Simulation summary

YCo4B in P6/mmm by r²SCAN (remark: the magnetic order is undecided) → largest atom-resolved magnetic moment 1.92 Bohr magnetons, μ_0M 0.71 T, absolute spin polarisation at the Fermi level 24 %; vs experimental value: ordered moment = 1.6 μB (powder, for Co, neutron diffraction), saturation moment per atom = 0.442 μB (CeCo4B type, 4.2 K)